At the r²SCAN level, the (010) surface of EuAuHg2 (space group Cmcm) shows a γ$_{surf}$ of 0.45 J m-2.

According to r2SCAN+rVV10, tetragonal Ce1 O7 Sr2 Ti2 (space group I4/mmm) has a ΔH$_{f}$ of -3.47 eV atom⁻¹.

According to r²SCAN, hexagonal calcium monoaluminate has a magnetic moment of 0.00 μ_B/atom.

At the r2SCAN+D4 level, β-gallium monosulfide shows an atomic volume of 21.6 Å^3/atom. As measured, it has a volume of 21.57 Å³/atom (diffraction).